Simulation summary

CuAu-ordered CuInS2 [P-4m2], +1.5% biaxial strain in the (110) plane
functional: DFT-LDA
remark: without LO-TO splitting
highest zone-center phonon: 313 cm-1
experimental value: unstrained CuInS2 (I-42d): highest zone-centre phonon = 328 cm⁻¹ (infrared spectroscopy)

SrCaAuGa [R3m]
functional: optB86b-vdW
density of states within about 0.2 eV of the Fermi level: 0.746 states/eV per atom
mean Fermi velocity: 4.014 10⁵ m/s

orthorhombic SrCuGa₂Sn [Imm2]
functional: hybrid DFT (HSE06)
computed band gap: 0.00 eV

C15 TaV₂ [Fd3̄m], +1.6% isotropic strain within the (111) plane
functional: PET-MAD-S 1.6 (machine-learned potential)
volume: 15.2 Å³/atom
experimental value: unstrained TaV2 (Fd-3m): volume = 15.29 Å³/atom (diffraction)

tetragonal CuZn₂BS₄ [I4̄]
functional: mBJ
electron effective mass: 0.31 m_e

Hf2GaGe3 [R-3m]
functional: DFT (r2SCAN)
resistivity times mean free path, ρλ (along c): 15.86 10⁻¹⁶ Ω m²

La2Zn3Cd [P-6m2]
functional: DFT (PBEsol)
remark: doubtful: the cell and its end members may not have kept one structure
energy of mixing from LaCd2 and LaZn2 in the P6/mmm structure: 22.52 meV/atom

tetragonal HfRh₄Zn₂Ga [P4/mmm]
functional: DFT (PBEsol)
remark: without LO-TO splitting
highest zone-center phonon: 247 cm-1